At the DFT-r2SCAN level, wurtzite MgSe (P6<sub>3</sub>mc, No. 186) (biaxial ε<sub>∥</sub> = +3.6%, (11-20) plane) (remark: without LO-TO splitting) shows a highest-frequency Γ mode without LO–TO splitting of 283 cm-1.
According to HSE12+SOC, BaCaSe<sub>2</sub> (P6<sub>3</sub>/mmc, No. 194) (remark: without LO-TO splitting) has a highest-frequency Γ mode without LO–TO splitting of 245 cm-1.
According to DFT-PBEsol, TiNiSi4 (R-3m) (+0.75% uniaxial strain along [11-20]) (remark: without LO-TO splitting) has a highest-frequency Γ mode without LO–TO splitting of 417 cm-1.
According to DFT-r2SCAN, InRh<sub>2</sub>Sc (Fm-3m, No. 225) (remark: without LO-TO splitting) has a highest-frequency Γ mode without LO–TO splitting of 234 cm-1.
According to r2SCAN+D3(BJ), BiBrSe (P6<sub>3</sub>mc, No. 186) (remark: without LO-TO splitting) has a highest-frequency Γ mode without LO–TO splitting of 192 cm-1. In the lab, BiBrSe (Pnma) shows a highest zone-centre phonon of 180 cm⁻¹ (film, Raman).
According to PET-OMat-S (machine-learned potential), Au<sub>2</sub>CdSnTe<sub>4</sub> (I-42m, No. 121) (remark: without LO-TO splitting) has a highest-frequency Γ mode without LO–TO splitting of 161 cm-1.
According to DFT-r2SCAN, BiK<sub>3</sub>MgO<sub>6</sub>Zn (C2, No. 5) (remark: without LO-TO splitting) has a highest-frequency Γ mode without LO–TO splitting of 546 cm-1.
At the DFT-PBEsol level, AlCoMnTa (F-43m, No. 216) (remark: without LO-TO splitting) shows a highest-frequency Γ mode without LO–TO splitting of 338 cm-1.
According to DFT-r2SCAN, B<sub>6</sub>GaTi<sub>2</sub> (R-3m, No. 166) (remark: without LO-TO splitting) has a highest-frequency Γ mode without LO–TO splitting of 937 cm-1.
At the PET-OMAD-S (machine-learned potential) level, Br<sub>4</sub>LiNaSr (Cm, No. 8) (remark: without LO-TO splitting) shows a highest-frequency Γ mode without LO–TO splitting of 289 cm-1.
According to DFT-PBEsol, As<sub>3</sub>Ca (C2/m, No. 12) (remark: without LO-TO splitting) has a highest-frequency Γ mode without LO–TO splitting of 240 cm-1.
At the DFT-PBEsol level, Al<sub>2</sub>Ga<sub>2</sub>S<sub>5</sub>Se (C2, No. 5) (remark: without LO-TO splitting) shows a highest-frequency Γ mode without LO–TO splitting of 395 cm-1.
According to PET-OMAD-S (machine-learned potential), AlCa<sub>2</sub>SiZn<sub>2</sub> (P-6m2, No. 187) (remark: without LO-TO splitting) has a highest-frequency Γ mode without LO–TO splitting of 304 cm-1.
According to DFT-PBEsol, Cl<sub>4</sub>GaLi (I-4, No. 82) (remark: without LO-TO splitting) has a highest-frequency Γ mode without LO–TO splitting of 363 cm-1.
According to DFT-PBEsol, AgGaSe<sub>4</sub>Si (I-4, No. 82) (constrained to the AgInSiSe<sub>4</sub> lattice) (remark: without LO-TO splitting) has a highest-frequency Γ mode without LO–TO splitting of 398 cm-1.
At the rVV10 level, PtS<sub>2</sub>Se<sub>2</sub>Sn (P-3m1, No. 164) (biaxial ε<sub>∥</sub> = +1%, (0001) plane) (remark: without LO-TO splitting) shows a highest-frequency Γ mode without LO–TO splitting of 294 cm-1.
At the PET-OMAD-S (machine-learned potential) level, AgO<sub>2</sub>Sc (P6<sub>3</sub>/mmc, No. 194) (remark: without LO-TO splitting) shows a highest-frequency Γ mode without LO–TO splitting of 673 cm-1.
According to DFT-r2SCAN, RhRu<sub>3</sub>Sn<sub>8</sub> (P422, No. 89) (biaxial ε<sub>∥</sub> = +1%, (100) plane) (remark: without LO-TO splitting) has a highest-frequency Γ mode without LO–TO splitting of 223 cm-1.
According to DFT-HSE06, CHf<sub>3</sub>N<sub>3</sub>Nb (Pmmm, No. 47) (remark: without LO-TO splitting) has a highest-frequency Γ mode without LO–TO splitting of 629 cm-1.
At the DFT-r2SCAN level, C<sub>3</sub>SSe<sub>2</sub>Y<sub>6</sub> (C2/m, No. 12) (remark: without LO-TO splitting) shows a highest-frequency Γ mode without LO–TO splitting of 462 cm-1.
At the DFT-PBEsol level, AlO<sub>3</sub>Y (Pnma, No. 62) (+1.2% strain applied along the [100] axis) (remark: without LO-TO splitting) shows a highest-frequency Γ mode without LO–TO splitting of 708 cm-1.
At the MACE-MPA-0 (machine-learned potential) level, HfMoInN (P-3m1) (remark: without LO-TO splitting) shows a highest-frequency Γ mode without LO–TO splitting of 378 cm-1.
At the non-SCC DFTB (tight binding) level, pyrite-type O<sub>2</sub>Si (Pa-3, No. 205) (at a pressure of 6 GPa) (remark: without LO-TO splitting) shows a highest-frequency Γ mode without LO–TO splitting of 911 cm-1. As measured, O2Si (rutile (stishovite), P42/mnm) at ambient pressure has a highest zone-centre phonon of 967 cm⁻¹ (Raman scattering).
At the DFT-PBEsol level, Ag<sub>2</sub>SeTeTl<sub>2</sub> (P-6m2, No. 187) (remark: without LO-TO splitting) shows a highest-frequency Γ mode without LO–TO splitting of 171 cm-1.